Computed values

CoPtGe4(11-20) surface (space group R-3m), 4.1 Å thick layer
functional: PET-OMat-S (machine-learned potential)
surface energy per unit area: 0.87 J m-2

SnPtSe4 (space group P-3m1), Ga_Sn center, on 1 of 4 sublattice sites
functional: PET-OMAD-S (machine-learned potential)
remark: doubtful: it includes the strain energy of another functional's geometry
substitution energy E_sub: -0.07 eV

Mo2VO6 (space group P42/mnm)
functional: DFT-HSE06
calculated band gap: 0.00 eV

Bi2O2Se (space group I4/mmm), Gd_Bi center, on 1 of 10 sublattice sites
functional: optPBE-vdW
net μ_spin per cell: 7 Bohr magnetons
maximum spin magnetic moment on a single atom: 6.760 Bohr magnetons

VMoO5 (space group Cm), (010) surface, 9.3 Å film
functional: DFT-PBEsol
surface energy per unit area: 0.77 J m-2

PdNi5Se8 (space group I-4m2), neutral Pd-on-Se antisite (next to 4 Ni), 28-atom cell, from the pure elements
functional: DFT-PBEsol
ΔE_f: 1.75 eV

La2ScZrAs4 (space group P2/m), neutral V_La center (site 2 of 2), periodic cell with 32 atoms
functional: DFT-r2SCAN
DOS within ~0.4 eV of E_F: 0.177 states/eV per atom

Co4PdSe8 (space group I-4m2), Fe_Co center, on 1 of 8 sublattice sites
functional: DFT (LDA)
DOS within ~0.4 eV of E_F: 0.694 states/eV per atom
spin polarisation near the Fermi level: -8.31 %
net μ_spin per cell: 1.475 Bohr magnetons
maximum spin magnetic moment on a single atom: 1.805 Bohr magnetons

Ti4CoGe3 (space group I4/mcm)
functional: r²SCAN+rVV10
remark: doubtful: it includes the strain energy of another functional's geometry
E_f: -0.62 eV per atom

Rb3KZnP2 (space group R3m)
functional: DFT (LDA)
remark: doubtful: it includes the strain energy of another functional's geometry
energy relative to the composition-weighted average of K4ZnP2 and Rb4ZnP2 in their R-3m forms: 5.825 meV per atom

BaFeS2O8 (space group P-3), neutral V_O center (4-fold site), supercell size: 36 atoms, reference: pure elements
functional: DFT-PBEsol
remark: doubtful: the cell isn't fully relaxed
ΔE_f: 2.87 eV

MgLa2O4(1 1 0) surface (space group Cmce), 12.5 Å thick layer
functional: LAK
remark: doubtful: it includes the strain energy of another functional's geometry
surface energy per unit area: 1.47 J m-2

TaRu3(0001) surface (space group R-3m), 15.4 Å thick layer
functional: DFT-PBEsol
DOS within ~0.2 eV of E_F: 0.999 states/eV per atom

YScIn2N4(0 1 0) surface (space group P21/m), 6.6 Å thick layer
functional: DFT-HSE06
electron affinity χ: 3.38 eV

wolframite-type MgWO4 (space group P2/c)
functional: PET-OMAD-S (machine-learned potential)
mean atomic volume: 11.0 Å³ per atom
experimental value: volume = 10.98 Å³/atom (diffraction)

antifluorite Li2S(1 1 0) surface, 12.0 Å thick layer
functional: DFT-PBEsol
surface energy per unit area: 0.57 J m-2

MgCdSSe (space group Pmc21)
functional: MACE-MPA-0 (machine-learned potential)
VRH shear modulus G: 15.73 GPa
Young's modulus E in the Hill approximation: 42.34 GPa
Poisson's ratio (Voigt–Reuss–Hill average): 0.346
v_L (polycrystal): 4.166 km s⁻¹
polycrystalline transverse sound velocity: 2.023 km s⁻¹
Θ_D (elastic): 226.2 K

Ba3CaMg4Bi8 (space group I4mm)
functional: DFT-r2SCAN
energy relative to the composition-weighted average of BaMgBi2 and CaMgBi2 in their P4/nmm forms: 6.140 meV per atom

La3Al2I2 (space group P-1), Si_Al center (3-fold site), on 1 of 8 sublattice sites
functional: AM05
DOS within ~0.4 eV of E_F: 0.663 states/eV per atom

Hf3Co4Ge2Si2 (space group Immm)
functional: SOGGA
DOS within ~0.4 eV of E_F: 0.654 states/eV per atom

CaMg2Al2N4 (space group Cm)
functional: MS2
median energy of optical transitions: 7.141 eV

Hf2AlN MAX phase(11-20) surface, 7.9 Å thick layer
functional: DFT-r2SCAN
work function φ: 3.28 eV

InGa2Te3 (space group Cm)
functional: r²SCAN+D3(BJ)
electron effective mass m*: 0.22 m_e

BeZn2S3(0 1 0) surface (space group Imm2), 11.0 Å thick layer
functional: MGGAC
electron affinity χ: 2.72 eV

Ti2Pt6Cu3Ag (space group Cm)
functional: EAM (force field)
remark: doubtful: it relaxed to a cell whose proportions differ from the given one's by over 8%
polycrystalline transverse sound velocity: 1.998 km s⁻¹
Θ_D (elastic): 275.9 K

KCrS2(11-20) surface (space group P-3m1), 3.6 Å thick layer
functional: PBEsol+DMFT
maximum long-time d-shell magnetic moment in the paramagnetic phase: 2.893 Bohr magnetons
max. instantaneous d moment: 3.198 Bohr magnetons

Mn3Fe(10-11) surface (space group P63/mmc), 11.5 Å thick layer
functional: MACE-MPA-0 (machine-learned potential)
surface energy per unit area: 3.09 J m-2

Tl5HgNb2S8 (space group I-4m2), well-separated dopants
functional: DFT-PBEsol
calculated largest energy gap near the Fermi level: 0.872 eV
calculated energy of the lowest unoccupied state relative to the highest occupied state: 0.872 eV

Ca6Zn5Ga(0 1 0) surface (space group Cmmm), 15.3 Å thick layer
functional: r²SCAN+SOC
DOS within ~0.2 eV of E_F: 0.683 states/eV per atom

Fe3Al (space group I4/mmm), Ge_Al center, on 1 of 8 sublattice sites
functional: BEEF-vdW
DOS within ~0.4 eV of E_F: 0.922 states/eV per atom
spin polarisation near the Fermi level: -35.15 %
net μ_spin per cell: 46.17 Bohr magnetons
maximum spin magnetic moment on a single atom: 2.378 Bohr magnetons

Lu2PdCu (space group Pmc21)
functional: DFT-HSE06
calculated band gap: 0.00 eV

VCu2 (space group I4/mmm)
functional: DFT-HSE06
DOS within ~0.2 eV of E_F: 0.618 states/eV per atom
mean Fermi velocity ⟨v_F⟩: 5.289 10⁵ m/s